PdNi3Si4 [No. 6] / GGA-PBE / K_0 162 GPa
Pb2CGe [R3m], (11-20) surface, 4.1 Å film / GGA-PBEsol (remark: doubtful: it includes the strain energy of another functional's geometry) / surface energy 0.48 J/m^2
LaY2LuO6 [No. 156], Sn incorporated on the Lu sublattice (Sn(Lu)), substitution level 1/4 / LDA (remark: doubtful) / calculated largest energy gap near the Fermi level 2.008 eV
AlB2-type VB2, Fe incorporated on the vanadium sublattice (Fe(V)), substitution level 1/8 / SevenNet-0 (machine-learned potential) / substitution energy 1.57 eV
orthorhombic MgGeN2 [No. 33], C incorporated on the N sublattice (C(N)) (site 2 of 2), substitution level 1/16 / GGA-PBE / calculated largest energy gap near the Fermi level 1.868 eV / calculated HOMO-LUMO energy gap ΔE_HL 0.801 eV [experimental value: MgGeN2 (Pna21): band gap 4.28 eV (film, optical transmittance)]
HfTiS2Se2 [No. 6], neutral Se-on-S antisite (Se(S)) (next to 2 Hf and 1 Ti), 24 atoms/cell / r²SCAN+rVV10 (remark: doubtful: the average over energy may be far from the value at the Fermi level itself, and can even change the other way) / electronic density of states near the Fermi level (within about 0.4 eV) 0.110 states/eV per atom
TaMoS2Se2 [No. 187], Fe incorporated on the Ta sublattice (Fe(Ta)), substitution level 1/4 / MACE-MPA-0 (machine-learned potential) (remark: doubtful: it includes the strain energy of another functional's geometry) / substitution energy 2.39 eV
(10-10)-oriented wurtzite ZnS surface, 13.1 Å thin film / GGA-PBEsol / surface energy 0.48 J/m^2